{"formula": "VCrPt6 intermetallic", "sg": "P4/mmm", "case": "(001) biaxial strain, ε = -1.5%", "xc": "MACE-MPA-0 (machine-learned potential)", "average volume per atom [Å^3/atom]": 15}
{"formula": "Pt2 S5 Se1 Ti1", "sg": "Cm", "xc": "r2SCAN+D3(BJ)", "average volume per atom [Å^3/atom]": 19}
{"formula": "hafnium chromium silicide (Hf2Cr3Si)", "sg": "P6_3/mmc", "xc": "DFT-r2SCAN", "average volume per atom [Å^3/atom]": 15}
{"formula": "Cr2Mo5 intermetallic", "sg": "C2/m", "xc": "r2SCAN+rVV10", "average volume per atom [Å^3/atom]": 14}
{"formula": "ZrCu2Si", "sg": "P63/mmc", "xc": "MACE-MPA-0 (machine-learned potential)", "average volume per atom [Å^3/atom]": 15}
{"formula": "Ba2 O6 Se1 Zn1", "sg": "Fm-3m", "xc": "vdW-DF3-opt2", "average volume per atom [Å^3/atom]": 13}
{"formula": "manganese nickel silicide (Mn5Ni6Si)", "sg": "Immm", "xc": "DFT-PBEsol", "average volume per atom [Å^3/atom]": 11}
{"formula": "C6H4F8N2O6", "sg": "P-1", "xc": "r2SCAN+D3(BJ)", "average volume per atom [Å^3/atom]": 11, "lab value": "volume 11.69 Å³/atom (293 K, diffraction)"}
{"formula": "Cu1 O8 P2 Zn2", "sg": "P-1", "case": "(100) biaxial strain, ε = -2.4%", "xc": "DFT-PBEsol", "average volume per atom [Å^3/atom]": 11}
{"formula": "strontium calcium copper phosphide (SrCaCuP2)", "sg": "Cmc2_1", "xc": "DFT-r2SCAN", "average volume per atom [Å^3/atom]": 23}
{"formula": "cadmium oxide (CdO)", "sg": "P6_3mc", "case": "P = 16 GPa", "xc": "DFT-HSE06", "average volume per atom [Å^3/atom]": 14, "lab value": "CdO (Fm-3m) at ambient pressure: volume 12.94 Å³/atom (diffraction)"}
{"formula": "ordered Cd0.25Zn0.75O", "sg": "Cm", "xc": "SevenNet-0+D3(BJ) (machine-learned potential)", "average volume per atom [Å^3/atom]": 13}
{"formula": "hafnium cobalt germanide (HfCo4Ge6)", "sg": "I-42m", "case": "+1% axial strain in the [110] direction", "xc": "DFT-PBEsol", "average volume per atom [Å^3/atom]": 15}
{"formula": "Ge1 O5 Sr3", "sg": "P-43m", "xc": "AM05", "average volume per atom [Å^3/atom]": 17}
{"formula": "CuRhNi2Al2", "sg": "Amm2", "xc": "r2SCAN+rVV10", "average volume per atom [Å^3/atom]": 12}
{"formula": "cerium tungsten oxide (CeWO4)", "sg": "C2/c", "xc": "DFT-PBEsol", "average volume per atom [Å^3/atom]": 13}
{"formula": "As3 B2 Ga1", "sg": "P6_3mc", "case": "(0001) biaxial strain, ε = +0.5%", "xc": "DFT-PBEsol", "average volume per atom [Å^3/atom]": 16}
{"formula": "NiCoSn4 intermetallic", "sg": "I422", "xc": "PET-OMat-S (machine-learned potential)", "average volume per atom [Å^3/atom]": 19}
{"formula": "Co2Ni2Cu3 intermetallic", "sg": "Imm2", "case": "-1.5% axial strain in the [001] direction", "xc": "EAM (force field)", "average volume per atom [Å^3/atom]": 11}
{"formula": "zirconium niobium iron phosphide (ZrNbFe2P2)", "sg": "Pmn2_1", "xc": "DFT-r2SCAN", "average volume per atom [Å^3/atom]": 13}
{"formula": "Zr4Pt2NiPd intermetallic", "sg": "Pm", "case": "(001) biaxial strain, ε = +1.6%", "xc": "DFT-HSE06", "average volume per atom [Å^3/atom]": 19}
{"formula": "C19H14F6N2", "sg": "P-1", "case": "P = 0.5 GPa", "xc": "r2SCAN+rVV10", "average volume per atom [Å^3/atom]": 9, "lab value": "C19H14F6N2 (P-1) at ambient pressure: volume 10.38 Å³/atom (90 K, diffraction)"}
{"formula": "tantalum molybdenum boride (TaMoB)", "sg": "Cmcm", "xc": "DFT-r2SCAN", "average volume per atom [Å^3/atom]": 13}
{"formula": "cesium titanium sulfide (CsTiS2)", "sg": "R3m", "xc": "DFT-HSE06", "average volume per atom [Å^3/atom]": 24}